Computed values

crystal; symmetry; theory; volume per atom [Å³/atom]; measured
Sc4AlN5; I4/mmm, tetragonal; PET-MAD-S 1.6 (machine-learned potential); 10.7; -
SnSSe; P21/m, monoclinic; PBE+D3(BJ); 24.1; -
alpha-NaS; -; PBEsol; 22.0; NaS (R-3m): volume 26.23 Å³/atom (diffraction)
InGa2AlO6; Cm; MACE-MPA-0 (machine-learned potential); 11.6; -